Computed values

B2 nickel monoaluminide (Pm-3m, #221) was studied in SCAN, where its volume equals 11.5 Å³/atom. Experimentally, it has a volume of 11.96 Å³/atom (diffraction). Within DFT-LDA, ordered In0.5Al0.5MnSn (P4mm, #99) (spin-polarized, FM) is found to have a volume of 18.1 Å³/atom. Within EAM (force field), Co6Fe5Ti (P2/m, #10) is found to have a volume of 11.7 Å³/atom. ThCr2Si2-type Pd2BaAs2 (initial space group I4/mmm) was studied in DFT (PBEsol), where its volume equals 20.6 Å³/atom. Al5In (P2/m, #10) (ε_[001] = -1.2%, uniaxial) was studied in DFT (PBE), where its volume equals 18.2 Å³/atom. Fe7MnN2 (P4/mmm, #123) was studied in SevenNet-l3i5 (machine-learned potential), where its volume equals 10.1 Å³/atom. Within revPBE, Ag3Zn (Cmmm, #65) is found to have a volume of 17.7 Å³/atom. Within DFT-LDA, spinel magnesium gallate (+4.5% (001) biaxial strain) is found to have a volume of 10.4 Å³/atom. Ga2NP (P3m1, #156) was studied in PBE+D3(BJ), where its volume equals 14.7 Å³/atom. Ni5Pd2 (C2/m, #12) (nonmagnetic calculation) was studied in DFT (PBEsol), where its volume equals 11.6 Å³/atom. Co6LiP4 (P-6m2, #187) (-2% (11-20) biaxial strain) was studied in DFT (PBE), where its volume equals 10.9 Å³/atom. Within rigid-ion Morse (force field), ordered Mg0.5Zn0.5O (P3m1, #156) (P3m1 chemical order, 17% hetero-pairs) is found to have a volume of 11.8 Å³/atom.